First-principles data

MgB2S4 (P21/c) was studied in DFT-r2SCAN, where its atomic volume equals 17.8 Å3/atom.
AcMo2O8Pa (I-4, tetragonal) was studied in r2SCAN+U, where its atomic volume equals 13.4 Å3/atom.
MoO2Cl2·H2O (Pmn2_1, orthorhombic) was studied in r2SCAN+rVV10, where its atomic volume equals 15.0 Å3/atom. When it is measured, the volume is 15.51 Å³/atom (diffraction).
C10H8ClN3O2Zn (P-1, triclinic) was studied in r2SCAN+rVV10, where its atomic volume equals 10.3 Å3/atom.
Within DFT-r2SCAN, CrO6PtSn (P4_2nm, tetragonal) is found to have an atomic volume of 10.8 Å3/atom.
Within r2SCAN+U, FrFePO4·6H2O (Imm2, orthorhombic) is found to have an atomic volume of 10.2 Å3/atom.
Within DFT-r2SCAN, MgZrTi2C (P4/mmm) is found to have an atomic volume of 16.7 Å3/atom.
Within DFT-r2SCAN, Co5Hf6Ru (Immm, orthorhombic) is found to have an atomic volume of 16.1 Å3/atom.
Cs2SrSnBr6 (P4/mmm) was studied in r2SCAN+rVV10, where its atomic volume equals 40.1 Å3/atom.
Within DFT-r2SCAN, AgAl7 (Fm-3m, cubic) is found to have an atomic volume of 16.1 Å3/atom.
B2FeNb2Ru5 (P4/mbm, tetragonal) was studied in DFT-r2SCAN, where its atomic volume equals 12.7 Å3/atom.
Within r2SCAN+rVV10, SSn3 (Pmm2, orthorhombic) is found to have an atomic volume of 26.5 Å3/atom.
Tl2CeS3 (C2/m) was studied in r2SCAN+rVV10, where its atomic volume equals 27.5 Å3/atom.
Within DFT-r2SCAN, HfRhTi2 (P4/mmm, tetragonal) is found to have an atomic volume of 17.0 Å3/atom.
HfMo6V5 (Immm, orthorhombic) was studied in DFT-r2SCAN, where its atomic volume equals 14.9 Å3/atom.
Mn2RhTi3 (P4/mmm, tetragonal) was studied in DFT-r2SCAN, where its atomic volume equals 13.7 Å3/atom.
Cu3F12FeK2 (P1, triclinic) was studied in r2SCAN+U, where its atomic volume equals 15.0 Å3/atom.
Within DFT-r2SCAN, IO2SbSr (Cmcm, orthorhombic) is found to have an atomic volume of 22.4 Å3/atom.
Hg3CdSe4 (I-42m) was studied in r2SCAN+rVV10, where its atomic volume equals 28.9 Å3/atom.
Cu3RbS2 (C2/m, monoclinic) was studied in DFT-r2SCAN, where its atomic volume equals 18.6 Å3/atom.
Within r2SCAN+rVV10, Rb3Na2US6 (C2/m) is found to have an atomic volume of 27.5 Å3/atom.
C14H14N2O2S2 (P-1, triclinic) was studied in r2SCAN+rVV10, where its atomic volume equals 10.3 Å3/atom.
Within DFT-r2SCAN, Ba2O6SbZn (Fm-3m, cubic) is found to have an atomic volume of 13.8 Å3/atom.
Cl5CsK2Pb (Immm, orthorhombic) was studied in r2SCAN+rVV10, where its atomic volume equals 35.0 Å3/atom.